At the PBE level, Ti₄C₃N in R-3m (-2.25% biaxial strain parallel to (0001)) shows an average DOS within approximately ±0.2 eV of the Fermi level of 0.229 states/eV per atom, an elastic strain energy of 19.52 meV per atom and a mean in-plane stress (negative in compression) of -14.05 GPa. At the PBEsol level, ErSi2 in P6/mmm (-1% biaxial strain in the (0001) plane) (remark: doubtful) shows an average DOS within approximately ±0.2 eV of the Fermi level of 3.363 states/eV per atom, a mean Fermi velocity ⟨v_F⟩ of 0.572 10⁵ m/s, a spin polarization ratio near the Fermi energy of -90.93 % and an elastic strain energy of 0.351 meV per atom. At the r²SCAN level, hexagonal rhenium diboride in P6₃/mmc (at a pressure of 8 GPa) shows a V/N of 9 Å³/atom. In experiments on ReB2 (P63/mmc) at ambient pressure, the volume is 9.08 Å³/atom (diffraction). At the PW91 level, Co in Fm-3m shows an average DOS within approximately ±0.2 eV of the Fermi level of 1.186 states/eV per atom, a mean Fermi velocity ⟨v_F⟩ of 3.701 10⁵ m/s, a spin polarization ratio near the Fermi energy of -73.89 % and a maximum site-projected spin moment of 1.685 μ_B. Experimentally, Co (cubic close-packed (fcc), nanocrystalline, Fm-3m) has an ordered moment of 1.8 μB (film, 21.6 nm, for Co, 300 K, SQUID magnetometry). According to PBEsol, iron diarsenide (FeAs₂) in Pnnm has a B_0 of 160 GPa. At the AM05 level, intermetallic CaSnBi₂ in P4/mmm shows a V/N of 29 Å³/atom. According to SevenNet-0 (machine-learned potential), InGaPAs in I2₁2₁2₁ has a formation energy of -0.3 eV per atom. According to PBE, aluminum orthotantalate (AlTaO₄) in C2/m (under biaxial strain of -3% in the (001) plane, other dimensions fixed) has a hole conductivity effective mass (directional harmonic mean) of 2.352 m₀. According to PET-OMat-S+D3(BJ) (machine-learned potential), epsilon-indium(II) selenide has a polycrystalline shear modulus in the Voigt-Reuss-Hill approximation of 14.98 GPa, a Hill Young's modulus E_H of 38.38 GPa, a structural energy difference relative to the P63/mmc form of -0.03 meV per atom and a Poisson's ratio (Hill) of 0.281. At the PBE+D3 level, SrBiSbO₆ in P312 shows a CBM effective mass of 0.41 m₀. According to PBEsol, the rubidium lutetium oxide RbLuO₂ in R-3m has a CBM effective mass of 0.35 m₀. At the PBEsol level, the potassium manganese sulfide KMnS₂ in C2/c shows a total magnetic moment per atom of 0.5 μB/atom. At the PBEsol level, the magnesium zinc oxide MgZnO₂ in Cm (-2.4% strain applied along the [010] axis) shows a CBM effective mass of 0.26 m₀. At the Stillinger-Weber (force field) level, Cd3ZnSe4 in Pm (+0.8% uniaxial strain along [100]) shows a V/N of 26 Å³/atom. At the PBEsol+D3 level, MgZn₃S₂Se₂ in P3m1 shows a V/N of 21 Å³/atom. At the r²SCAN level, Ta₂W₂C₃N in Fmm2 shows an average DOS within approximately ±0.2 eV of the Fermi level of 0.363 states/eV per atom.